Relaxed structures from a DFT study of interstitial Ta in ZnS (F-43m)

They can include metastable forms and reference structures, such as a clean host or a free molecule. Learned potentials proposed many of the starting structures, and made any amorphous part.

A periodic cell (S27TaZn27, atomic moments summing to 0.7 μB), relaxed in r2SCAN with forces of up to 0.13 eV/Å left:
55
Lattice="-8.0852 0 8.0852 0 8.0852 8.0852 -8.0852 8.0852 0" pbc="T T T"
Zn -8.064 10.727 2.742
Ta -4.006 6.647 3.92
S -9.434 9.391 4.04
S -6.725 6.554 4.148
S -4.246 4.011 4.178
Zn -2.728 2.705 5.354
Zn -8.037 8.039 5.363
Zn -5.646 5.133 5.628
S -4.073 6.655 6.635
S -9.389 6.69 6.692
S -12.108 9.401 6.702
S -6.709 9.416 6.681
S -9.42 12.12 6.66
S -6.865 3.849 6.934
Zn -2.692 5.348 8.02
Zn -10.703 8.089 8.007
Zn -5.39 8.051 8.015
Zn -8.05 10.802 8.001
Zn -8.1 5.414 8.113
Zn -13.402 10.69 8.118
Zn -2.75 10.753 8.09
Zn -8.058 16.052 8.088
S -12.061 6.747 9.25
S -9.38 9.45 9.349
S -9.355 3.915 9.381
S -6.714 6.721 9.417
S -14.866 9.401 9.408
S -4.064 9.392 9.426
S -12.102 12.093 9.415
S -6.712 12.113 9.376
S -9.432 14.752 9.427
Zn -10.609 5.207 10.62
Zn -13.543 8.127 10.606
Zn -8.069 8.123 10.722
Zn -10.716 10.754 10.732
Zn -5.426 10.777 10.773
Zn -8.051 13.409 10.776
Zn -13.453 13.454 10.754
Zn -10.768 16.146 10.753
S -9.39 6.861 12.141
S -12.021 9.418 12.118
S -6.735 9.403 12.12
S -14.799 12.102 12.098
S -9.408 12.074 12.121
S -12.106 14.786 12.108
Zn -8.09 5.404 13.404
Zn -13.435 10.744 13.423
Zn -10.755 13.443 13.449
Zn -13.457 16.152 13.447
Zn -8.094 10.722 13.458
Zn -10.608 8.249 13.565
S -12.104 12.083 14.783
S -14.805 14.789 14.774
S -9.37 9.433 14.945
Zn -13.44 13.46 16.116

A periodic cell (S27TaZn27, atomic moments summing to 0.7 μB), relaxed in r2SCAN with forces of up to 0.18 eV/Å left:
55
Lattice="-8.0852 0 8.0852 0 8.0852 8.0852 -8.0852 8.0852 0" pbc="T T T"
Zn -2.68 0.048 2.689
Zn -5.391 2.7 2.696
S -4.041 4.042 4.045
S -6.728 6.721 4.013
S -9.418 9.446 4.054
Zn -8.106 8.043 5.324
Zn -5.4 0.048 5.404
Zn -2.696 2.699 5.391
Zn -5.39 5.401 5.39
Zn -10.66 5.524 5.508
Zn -8.084 13.481 5.457
Zn -5.624 10.625 5.615
S -6.727 4.032 6.731
S -4.01 6.717 6.733
S -9.378 6.747 6.795
S -6.824 9.242 6.834
S -12.121 9.446 6.753
S -9.422 12.091 6.752
Zn -8.088 0.068 8.083
Zn -8.083 5.319 8.089
Zn -10.852 8.043 8.065
Zn -5.315 8.041 8.114
Zn -13.442 10.804 8.11
Zn -8.086 10.759 8.086
Zn -10.713 13.481 8.094
Zn -5.459 13.482 8.081
S -9.342 9.242 9.348
S -9.443 4.032 9.443
S -12.162 6.721 9.443
S -6.785 6.742 9.388
S -4.045 9.446 9.426
S -14.822 9.479 9.436
S -11.971 12.054 9.413
S -6.749 12.091 9.423
S -9.419 14.877 9.424
Zn -10.551 10.628 10.555
Zn -5.5 5.525 10.677
Zn -8.087 13.483 10.716
Zn -10.784 5.401 10.78
Zn -13.481 8.143 10.779
Zn -16.15 10.804 10.813
Zn -8.061 8.041 10.854
S -9.409 12.057 11.969
S -6.748 9.445 12.124
S -12.127 9.518 12.131
Ta -12.125 12.221 12.133
S -12.123 14.972 12.134
S -9.443 6.719 12.161
S -14.848 12.057 12.282
Zn -8.108 10.808 13.441
Zn -10.778 8.139 13.481
S -9.438 9.485 14.82
S -12.297 12.052 14.844
S -14.836 14.876 14.835
Zn -10.819 10.81 16.145

A periodic cell (S27TaZn27, charge +4, atomic moments summing to 0.7 μB), relaxed in r2SCAN with forces of up to 0.11 eV/Å left:
55
Lattice="-8.0852 0 8.0852 0 8.0852 8.0852 -8.0852 8.0852 0" pbc="T T T"
Zn -2.639 2.636 0.041
Zn -5.452 5.456 0.051
Zn -2.627 0.07 2.63
Zn -0.05 2.635 2.643
Zn -8.036 5.453 2.639
Zn -5.449 8.044 2.642
Zn -5.373 2.722 2.713
Zn -2.715 5.373 2.713
S -4.042 4.038 4.046
S -6.73 6.722 4.052
S -9.436 9.436 4.061
Zn -8.087 8.081 5.323
Zn -8.045 2.636 5.444
Zn -2.712 2.719 5.373
Zn -5.375 5.374 5.372
Zn -2.64 8.046 5.445
Zn -5.46 0.072 5.46
Zn -0.058 5.457 5.453
Zn -10.583 5.651 5.557
Zn -5.611 10.555 5.598
S -6.726 4.038 6.729
S -4.049 6.72 6.73
S -12.113 9.441 6.735
S -9.442 12.118 6.734
S -9.323 6.818 6.851
S -6.835 9.315 6.852
Zn -5.449 2.632 8.039
Zn -2.631 5.459 8.032
Zn -8.086 0.004 8.085
Zn -8.084 5.294 8.088
Zn -10.857 8.078 8.081
Zn -5.311 8.075 8.096
Zn -8.085 10.859 8.087
S -6.839 6.815 9.331
S -9.326 9.313 9.33
S -9.444 4.038 9.445
S -12.123 6.721 9.444
S -14.828 9.426 9.433
S -4.053 9.442 9.44
S -6.729 12.121 9.442
S -9.428 14.822 9.432
S -12.105 12.1 9.575
Zn -5.582 5.654 10.635
Zn -10.565 10.548 10.574
Zn -8.078 8.077 10.855
S -9.443 6.722 12.12
S -6.732 9.441 12.116
S -12.13 9.529 12.129
Ta -12.132 12.121 12.121
S -9.554 12.104 12.113
S -12.117 14.763 12.143
S -14.71 12.098 12.156
S -12.139 12.111 14.68
S -9.43 9.424 14.826
S -14.827 14.821 14.826

A periodic cell (S64TaZn64, charge +3, atomic moments summing to 1.4 μB), relaxed in r2SCAN:
129
Lattice="-10.7802 0 10.7802 0 10.7802 10.7802 -10.7802 10.7802 0" pbc="T T T"
Zn -0.021 0.027 0.019
Zn -2.681 2.685 0.014
Zn -5.344 5.349 0.039
Zn -8.143 8.128 0.038
Zn -2.675 0.027 2.675
Zn -5.381 2.702 2.7
Zn -0.016 2.685 2.68
Zn -8.082 5.393 2.714
Zn -2.704 5.377 2.703
Zn -10.776 8.094 2.698
Zn -5.398 8.08 2.717
Zn -8.098 10.775 2.704
S -4.048 4.042 4.049
S -6.739 6.733 4.047
S -9.429 9.423 4.046
S -12.125 12.129 4.051
Zn -5.337 0.046 5.339
Zn -0.047 5.347 5.347
Zn -13.431 8.129 5.336
Zn -8.132 13.465 5.347
Zn -8.08 2.713 5.395
Zn -2.702 2.7 5.381
Zn -10.758 5.393 5.392
Zn -5.395 5.393 5.395
Zn -8.081 8.081 5.394
Zn -2.72 8.081 5.397
Zn -10.771 10.776 5.378
Zn -5.398 10.767 5.397
S -6.737 4.04 6.738
S -9.427 6.733 6.737
S -4.048 6.733 6.739
S -12.125 9.42 6.737
S -6.738 9.428 6.738
S -14.829 12.122 6.744
S -9.418 12.134 6.736
S -12.131 14.827 6.743
Zn -10.836 13.417 8.044
Zn -8.139 0.047 8.137
Zn -10.774 2.701 8.094
Zn -5.395 2.713 8.081
Zn -13.429 5.348 8.128
Zn -8.08 5.393 8.081
Zn -2.718 5.392 8.084
Zn -10.756 8.08 8.078
Zn -5.395 8.081 8.081
Zn -0.044 8.129 8.139
Zn -13.427 10.819 8.051
Zn -8.078 10.767 8.079
Zn -2.705 10.776 8.097
Zn -5.345 13.467 8.127
Zn -15.96 8.284 8.264
Zn -8.35 16.006 8.339
S -9.427 4.042 9.427
S -12.121 6.739 9.425
S -6.736 6.733 9.429
S -9.425 9.43 9.428
S -4.046 9.424 9.43
S -17.515 12.123 9.426
S -12.13 12.117 9.445
S -6.733 12.135 9.417
S -14.826 14.818 9.433
S -12.13 17.507 9.43
S -14.713 9.526 9.543
S -9.556 14.679 9.558
Zn -8.095 2.701 10.775
Zn -10.772 5.377 10.773
Zn -5.394 5.393 10.761
Zn -13.424 8.044 10.831
Zn -8.078 8.08 10.758
Zn -2.7 8.094 10.777
Zn -16.21 10.817 10.826
Zn -10.768 10.767 10.769
Zn -5.378 10.775 10.771
Zn -8.042 13.417 10.835
Zn -13.487 13.477 10.771
Zn -10.833 16.192 10.831
S -12.128 4.049 12.128
S -14.832 6.739 12.132
S -9.424 6.739 12.124
S -17.522 9.417 12.128
S -12.128 9.443 12.128
S -6.734 9.417 12.129
S -20.206 12.129 12.131
S -14.815 12.116 12.124
S -9.441 12.116 12.132
S -4.051 12.129 12.125
S -17.516 14.829 12.129
S -12.128 14.795 12.128
S -6.739 14.83 12.127
S -14.826 17.506 12.129
S -9.43 17.506 12.127
S -12.128 20.208 12.128
Zn -8.132 5.348 13.434
Zn -10.833 8.044 13.425
Zn -5.333 8.128 13.437
Zn -8.046 10.818 13.429
Zn -16.214 13.417 13.421
Zn -13.423 16.192 13.424
Zn -13.488 10.767 13.486
Zn -10.769 13.478 13.484
S -9.543 9.527 14.712
S -14.7 14.681 14.7
S -12.134 6.739 14.832
S -14.831 9.43 14.829
S -17.522 12.135 14.84
S -12.126 12.118 14.811
S -6.741 12.123 14.83
S -20.223 14.828 14.816
S -9.429 14.818 14.823
S -12.126 17.506 14.826
S -14.813 20.221 14.816
S -17.495 17.495 14.901
Zn -15.907 16.011 15.914
Zn -8.3 8.28 15.989
Zn -10.83 10.82 16.205
Zn -13.421 13.418 16.212
S -12.131 9.42 17.519
S -14.838 12.134 17.52
S -9.427 12.123 17.512
S -12.124 14.827 17.513
S -17.519 14.964 17.518
S -20.15 17.492 17.544
Ta -17.518 17.504 17.518
S -14.885 17.494 17.494
S -17.519 20.13 17.517
S -17.542 17.494 20.134
S -12.131 12.13 20.205
S -14.812 14.828 20.22
S -20.223 20.221 20.219

A periodic cell (S64TaZn64, charge +1, atomic moments summing to 1.4 μB), relaxed in r2SCAN:
129
Lattice="-10.7802 0 10.7802 0 10.7802 10.7802 -10.7802 10.7802 0" pbc="T T T"
Zn -2.69 2.695 0.007
Zn -2.695 0.008 2.694
Zn -5.379 2.716 2.696
Zn -0.007 2.695 2.69
Zn -8.081 5.407 2.695
Zn -10.769 8.11 2.699
S -4.042 4.061 4.041
S -6.734 6.75 4.04
S -9.423 9.444 4.044
S -12.132 12.13 4.045
Zn -5.385 0.005 5.384
Zn -8.083 2.712 5.393
Zn -2.698 2.715 5.377
Zn -10.773 5.403 5.393
Zn -5.391 5.407 5.39
Zn -8.08 8.095 5.392
Zn -10.773 10.787 5.382
S -6.734 4.053 6.736
S -9.429 6.748 6.738
S -4.04 6.75 6.734
S -12.127 9.428 6.727
S -6.734 9.445 6.734
S -14.832 12.14 6.727
S -9.415 12.146 6.723
S -12.122 14.849 6.723
Zn -13.422 10.842 8.037
Zn -10.834 13.435 8.031
Zn -8.102 0.005 8.104
Zn -10.779 2.706 8.09
Zn -5.392 2.712 8.084
Zn -13.482 5.381 8.104
Zn -8.083 5.401 8.083
Zn -2.696 5.406 8.081
Zn -10.775 8.091 8.085
Zn -5.392 8.095 8.08
Zn -8.082 10.791 8.081
Zn -15.973 8.306 8.235
Zn -8.359 15.884 8.358
S -9.43 4.054 9.43
S -12.129 6.743 9.427
S -6.737 6.748 9.43
S -9.428 9.443 9.428
S -4.043 9.445 9.422
S -17.52 12.136 9.426
S -12.127 12.135 9.431
S -6.723 12.148 9.413
S -14.821 14.836 9.428
S -12.12 17.543 9.415
S -14.689 9.576 9.512
S -9.62 14.645 9.617
Zn -10.787 0.016 10.787
Zn -8.09 2.706 10.779
Zn -16.135 5.419 10.785
Zn -10.78 5.393 10.78
Zn -5.393 5.402 10.773
Zn -18.855 8.135 10.783
Zn -13.437 8.086 10.807
Zn -8.085 8.092 10.774
Zn -2.7 8.11 10.768
Zn -16.183 10.833 10.809
Zn -10.77 10.791 10.771
Zn -5.383 10.788 10.771
Zn -8.033 13.436 10.831
Zn -13.474 13.497 10.767
Zn -10.827 16.234 10.826
S -12.129 4.05 12.129
S -9.427 6.744 12.129
S -14.806 6.76 12.138
S -6.727 9.429 12.126
S -17.504 9.458 12.136
S -12.119 9.46 12.122
S -20.211 12.135 12.128
S -14.801 12.145 12.12
S -9.429 12.134 12.129
S -4.046 12.131 12.132
S -17.52 14.84 12.128
S -12.122 14.832 12.123
S -6.724 14.851 12.119
S -14.831 17.538 12.122
S -9.415 17.542 12.119
S -12.131 20.219 12.132
Zn -10.805 8.087 13.439
Zn -8.037 10.84 13.424
Zn -16.176 13.465 13.433
Zn -13.412 16.232 13.412
Zn -13.473 5.399 13.474
Zn -8.105 5.381 13.48
Zn -16.167 8.1 13.479
Zn -18.863 10.791 13.475
Zn -13.476 10.787 13.477
Zn -10.765 13.497 13.474
Zn -16.167 18.874 13.486
S -9.507 9.572 14.696
S -14.68 14.759 14.681
S -12.136 6.761 14.807
S -14.82 9.446 14.819
S -17.502 12.13 14.803
S -12.118 12.145 14.802
S -6.726 12.14 14.832
S -20.224 14.824 14.821
S -9.426 14.837 14.822
S -12.123 17.538 14.833
S -14.833 20.21 14.832
S -17.538 17.501 14.893
Zn -8.227 8.3 15.979
Zn -15.963 16.031 15.954
Zn -10.788 5.416 16.135
Zn -18.854 13.48 16.126
Zn -13.48 8.1 16.166
Zn -16.167 10.789 16.167
Zn -10.807 10.833 16.183
Zn -13.432 13.465 16.176
Zn -13.49 18.873 16.168
S -17.346 14.796 17.343
S -20.244 17.686 17.366
S -12.135 9.457 17.503
S -14.802 12.13 17.501
S -9.424 12.136 17.521
S -12.127 14.84 17.521
S -14.896 17.501 17.539
S -17.537 20.155 17.542
Ta -17.715 17.314 17.721
Zn -16.127 13.482 18.85
Zn -10.784 8.134 18.854
Zn -13.474 10.791 18.862
S -12.128 12.135 20.211
S -14.822 14.824 20.223
S -17.362 17.693 20.244
S -20.222 20.227 20.221

A periodic cell (S64TaZn64, charge -1), relaxed in r2SCAN:
129
Lattice="-10.7802 0 10.7802 0 10.7802 10.7802 -10.7802 10.7802 0" pbc="T T T"
Zn -8.083 8.085 0.005
Zn -2.691 0.004 2.696
Zn -0.005 2.699 2.693
Zn -2.714 5.38 2.715
Zn -10.776 8.084 2.694
Zn -5.398 8.065 2.713
S -9.427 9.416 4.032
S -12.141 12.131 4.034
S -4.054 4.02 4.061
S -6.754 6.718 4.056
Zn -5.391 0.005 5.393
Zn -10.776 5.391 5.389
Zn -5.398 5.38 5.399
Zn -13.468 8.1 5.385
Zn -8.088 8.079 5.404
Zn -2.713 8.065 5.399
Zn -10.81 10.751 5.351
Zn -5.425 10.766 5.425
Zn -13.477 13.47 5.415
Zn -10.794 16.131 5.428
S -9.34 12.219 6.359
S -6.748 4.029 6.749
S -9.444 6.724 6.738
S -12.127 9.434 6.747
S -14.833 12.111 6.744
S -4.053 6.716 6.757
S -6.776 9.424 6.78
S -12.118 14.768 6.791
Zn -8.084 0 8.084
Zn -10.782 2.699 8.082
Zn -13.435 5.435 8.076
Zn -8.091 5.391 8.091
Zn -10.828 8.03 8.094
Zn -16.134 8.121 8.083
Zn -5.402 8.077 8.09
Zn -0.007 8.085 8.084
Zn -13.523 10.739 8.108
Zn -2.694 10.776 8.081
Zn -16.171 13.468 8.093
Zn -13.476 16.145 8.089
Zn -8.241 10.545 8.24
Zn -10.982 13.317 8.267
Ta -8.386 13.129 8.4
S -9.441 4.039 9.441
S -6.738 6.724 9.444
S -4.031 9.417 9.429
S -17.52 12.117 9.442
S -6.343 12.239 9.354
S -14.834 14.816 9.447
S -9.351 15.171 9.361
S -12.141 17.522 9.431
S -12.162 6.729 9.466
S -14.832 9.394 9.467
S -9.561 9.221 9.556
S -12.325 12 9.574
Zn -9.928 11.609 9.944
Zn -10.779 0.001 10.779
Zn -13.473 2.701 10.785
Zn -8.083 2.698 10.781
Zn -10.787 5.401 10.787
Zn -5.389 5.39 10.775
Zn -8.096 8.033 10.824
Zn -2.694 8.084 10.777
Zn -16.162 10.771 10.788
Zn -5.345 10.755 10.813
Zn -13.533 13.459 10.83
Zn -5.425 16.132 10.795
Zn -10.822 16.198 10.823
Zn -13.462 8.098 10.884
Zn -8.244 13.314 10.995
S -12.134 4.04 12.136
S -14.866 6.69 12.149
S -17.52 9.419 12.136
S -12.124 9.436 12.125
S -6.748 9.438 12.123
S -20.211 12.127 12.131
S -4.026 12.132 12.146
S -17.513 14.826 12.127
S -12.14 14.813 12.14
S -6.781 14.774 12.129
S -14.826 17.521 12.126
S -9.429 17.522 12.141
S -12.125 20.211 12.126
S -9.465 6.73 12.162
S -14.835 12.091 12.166
S -9.566 12.008 12.333
Zn -8.078 5.433 13.435
Zn -16.128 13.483 13.438
Zn -10.884 8.098 13.463
Zn -5.388 8.105 13.463
Zn -13.463 10.677 13.462
Zn -8.105 10.738 13.527
Zn -18.86 10.775 13.472
Zn -10.831 13.463 13.535
Zn -5.407 13.47 13.483
Zn -8.089 16.149 13.479
Zn -13.474 16.184 13.472
S -9.467 9.394 14.832
S -17.441 12.111 14.751
S -12.166 12.091 14.835
S -6.741 12.112 14.835
S -14.822 14.837 14.82
S -9.445 14.818 14.835
S -20.225 14.897 14.751
S -17.511 17.532 14.811
S -12.127 17.521 14.825
S -14.822 20.217 14.822
S -12.147 6.689 14.869
S -14.865 9.407 14.867
Zn -18.783 13.554 15.908
Zn -8.084 8.121 16.136
Zn -13.44 13.484 16.127
Zn -16.152 16.21 16.144
Zn -10.789 10.772 16.162
Zn -8.092 13.468 16.171
S -14.752 12.113 17.442
S -20.228 17.58 17.45
S -12.136 9.421 17.521
S -9.442 12.117 17.52
S -17.527 14.819 17.524
S -12.127 14.826 17.512
S -14.816 17.527 17.507
S -17.516 20.21 17.517
Zn -15.907 13.566 18.774
Zn -18.802 16.416 18.803
S -12.131 12.127 20.211
S -14.747 14.9 20.224
S -17.447 17.579 20.228
S -20.212 20.206 20.213

A periodic cell (S64TaZn64, charge +5), relaxed in r2SCAN with forces of up to 0.11 eV/Å left:
129
Lattice="-10.7802 0 10.7802 0 10.7802 10.7802 -10.7802 10.7802 0" pbc="T T T"
Zn -2.695 2.695 0.008
Zn -0.296 0.289 0.289
Zn -5.101 5.094 0.289
Zn -8.084 8.086 0.42
Zn -2.695 0.008 2.695
Zn -5.381 2.695 2.694
Zn -0.001 2.692 2.692
Zn -2.697 5.388 2.692
Zn -8.07 5.371 2.768
Zn -10.798 8.1 2.767
Zn -5.374 8.07 2.771
Zn -8.1 10.796 2.771
S -4.04 4.039 4.042
S -12.128 12.127 4.042
S -6.739 6.736 4.057
S -9.431 9.428 4.057
Zn -5.1 0.29 5.094
Zn -0.302 5.088 5.088
Zn -2.697 2.692 5.388
Zn -8.07 2.768 5.37
Zn -10.77 5.4 5.4
Zn -5.392 5.388 5.388
Zn -13.403 8.1 5.371
Zn -8.086 8.085 5.417
Zn -2.769 8.067 5.373
Zn -10.782 10.778 5.388
Zn -5.403 10.767 5.401
Zn -8.102 13.401 5.374
S -6.74 4.054 6.738
S -9.432 6.735 6.737
S -4.058 6.735 6.736
S -12.113 9.428 6.738
S -6.738 9.429 6.738
S -9.433 12.109 6.737
S -14.814 12.133 6.774
S -12.137 14.81 6.77
Zn -8.085 0.423 8.085
Zn -10.799 2.768 8.1
Zn -5.373 2.771 8.07
Zn -13.402 5.372 8.1
Zn -8.085 5.417 8.084
Zn -2.769 5.374 8.068
Zn -15.75 8.086 8.086
Zn -10.753 8.084 8.084
Zn -5.416 8.083 8.083
Zn -0.412 8.086 8.083
Zn -13.399 10.797 8.07
Zn -8.087 10.754 8.082
Zn -2.77 10.797 8.1
Zn -10.796 13.401 8.068
Zn -5.375 13.402 8.1
Zn -8.087 15.763 8.083
S -9.432 4.054 9.43
S -12.113 6.736 9.43
S -6.738 6.735 9.431
S -9.431 9.429 9.431
S -4.059 9.428 9.429
S -12.125 12.127 9.446
S -6.74 12.109 9.429
S -14.82 14.822 9.446
S -14.764 9.482 9.487
S -17.465 12.183 9.486
S -9.48 14.765 9.479
S -12.183 17.467 9.478
Zn -8.1 2.771 10.797
Zn -10.781 5.388 10.778
Zn -5.403 5.401 10.767
Zn -13.398 8.07 10.796
Zn -8.086 8.083 10.752
Zn -2.769 8.1 10.796
Zn -16.131 10.819 10.819
Zn -10.768 10.767 10.766
Zn -5.391 10.779 10.779
Zn -8.07 13.402 10.795
Zn -13.474 13.476 10.781
Zn -10.814 16.136 10.811
S -12.128 4.039 12.13
S -9.434 6.735 12.111
S -14.815 6.773 12.135
S -12.126 9.445 12.129
S -6.741 9.427 12.111
S -20.176 12.133 12.135
S -14.81 12.139 12.14
S -9.448 12.126 12.125
S -4.042 12.125 12.127
S -17.504 14.822 12.13
S -12.137 14.813 12.135
S -6.769 14.806 12.14
S -14.823 17.5 12.127
S -12.141 20.179 12.14
S -17.463 9.482 12.187
S -9.481 17.465 12.183
Zn -8.102 5.374 13.4
Zn -10.797 8.068 13.4
Zn -5.375 8.099 13.4
Zn -8.07 10.797 13.4
Zn -13.475 10.782 13.475
Zn -16.169 13.476 13.476
Zn -10.784 13.476 13.473
Zn -13.475 16.168 13.475
S -12.138 6.769 14.811
S -14.82 9.445 14.824
S -9.484 9.48 14.765
S -17.504 12.127 14.825
S -12.139 12.137 14.811
S -6.77 12.138 14.807
S -20.181 14.81 14.813
S -14.815 14.812 14.813
S -9.448 14.819 14.82
S -17.472 17.467 14.767
S -12.128 17.501 14.822
S -14.81 20.179 14.809
Zn -8.087 8.086 15.758
Zn -10.818 10.815 16.133
Zn -16.139 16.136 16.135
Zn -13.477 13.476 16.166
S -12.185 9.48 17.465
S -14.825 12.126 17.502
S -9.485 12.182 17.465
S -17.471 14.765 17.469
S -12.129 14.819 17.502
S -14.767 17.464 17.469
S -20.169 17.556 17.562
S -17.546 20.179 17.554
Ta -18.859 18.87 18.871
S -12.143 12.138 20.18
S -14.811 14.806 20.18
S -17.549 17.551 20.181
S -20.176 20.178 20.184

A periodic cell (S64TaZn64, atomic moments summing to 0.7 μB), relaxed in r2SCAN:
129
Lattice="-10.7802 0 10.7802 0 10.7802 10.7802 -10.7802 10.7802 0" pbc="T T T"
Zn -2.701 5.374 2.705
Zn -10.784 8.103 2.704
S -4.046 4.013 4.048
S -6.724 6.695 4.015
S -9.42 9.425 4.036
S -12.131 12.129 4.046
Zn -8.08 8.034 5.345
Zn -5.397 0.001 5.395
Zn -10.772 5.408 5.404
Zn -5.39 5.37 5.391
Zn -13.476 8.092 5.388
Zn -10.83 10.725 5.351
Zn -13.494 13.459 5.412
Zn -10.783 16.122 5.425
S -9.193 12.005 6.481
S -6.624 9.322 6.634
S -6.744 4.035 6.746
S -9.428 6.749 6.744
S -4.013 6.692 6.729
S -14.842 12.113 6.748
S -12.139 9.436 6.754
S -12.118 14.758 6.782
Zn -7.984 10.521 7.994
Zn -8.086 0.002 8.087
Zn -10.779 2.697 8.083
Zn -13.436 5.423 8.089
Zn -8.089 5.39 8.089
Zn -5.344 8.029 8.084
Zn -16.129 8.131 8.08
Zn -10.78 8.094 8.103
Zn -0.005 8.09 8.088
Zn -13.548 10.731 8.104
Zn -16.181 13.47 8.097
Zn -13.477 16.133 8.093
Zn -11.076 13.322 8.29
Ta -8.496 13.325 8.416
S -6.53 12.076 9.219
S -9.434 4.037 9.435
S -12.117 6.745 9.442
S -6.744 6.746 9.433
S -9.399 9.423 9.406
S -4.05 9.437 9.421
S -17.521 12.116 9.444
S -14.846 14.826 9.447
S -12.164 17.538 9.427
S -14.83 9.39 9.474
S -9.307 15.277 9.491
S -12.358 11.983 9.593
Zn -9.987 11.663 9.993
Zn -10.777 0 10.778
Zn -13.467 2.69 10.779
Zn -8.084 2.697 10.78
Zn -10.779 5.393 10.779
Zn -5.407 5.403 10.777
Zn -18.862 8.091 10.787
Zn -8.107 8.086 10.788
Zn -2.715 8.108 10.777
Zn -5.387 10.737 10.819
Zn -16.162 10.776 10.787
Zn -13.554 13.479 10.835
Zn -5.411 16.131 10.786
Zn -13.429 8.1 10.86
Zn -10.885 16.283 10.883
Zn -8.292 13.367 11.039
S -12.125 4.03 12.127
S -14.83 6.682 12.12
S -9.443 6.738 12.128
S -17.507 9.412 12.132
S -12.065 9.432 12.078
S -6.761 9.435 12.143
S -20.206 12.119 12.13
S -4.055 12.126 12.12
S -17.519 14.829 12.127
S -12.147 14.82 12.146
S -6.766 14.758 12.114
S -14.832 17.53 12.126
S -12.133 20.219 12.127
S -14.83 12.093 12.166
S -9.426 17.546 12.165
S -9.567 12.017 12.346
Zn -8.093 5.414 13.447
Zn -10.86 8.09 13.442
Zn -13.397 10.692 13.407
Zn -16.127 13.494 13.433
Zn -10.779 2.689 13.466
Zn -16.145 8.055 13.461
Zn -5.393 8.091 13.477
Zn -8.11 10.734 13.55
Zn -18.848 10.764 13.456
Zn -2.702 10.786 13.472
Zn -5.409 13.458 13.492
Zn -8.084 16.139 13.467
Zn -13.483 16.198 13.479
Zn -10.83 13.488 13.555
S -17.427 12.099 14.742
S -12.114 6.673 14.845
S -14.783 9.386 14.791
S -9.471 9.387 14.839
S -12.156 12.099 14.835
S -6.747 12.115 14.841
S -20.21 14.834 14.797
S -14.823 14.838 14.827
S -9.439 14.834 14.844
S -17.524 17.517 14.824
S -12.126 17.527 14.829
S -14.826 20.217 14.824
Zn -18.768 13.484 15.956
Zn -8.087 8.116 16.146
Zn -16.102 10.752 16.105
Zn -13.43 13.494 16.133
Zn -16.145 16.21 16.148
Zn -13.457 8.052 16.154
Zn -10.786 10.776 16.167
Zn -8.095 13.472 16.179
S -14.742 12.101 17.434
S -12.129 9.412 17.515
S -9.441 12.118 17.522
S -17.538 14.797 17.543
S -12.12 14.832 17.518
S -14.817 17.52 17.521
S -20.23 17.564 17.463
S -17.519 20.21 17.519
Zn -15.951 13.487 18.783
Zn -18.773 16.442 18.8
Zn -13.456 10.767 18.853
S -12.127 12.12 20.209
S -14.784 14.846 20.21
S -17.432 17.588 20.234
S -20.212 20.204 20.215
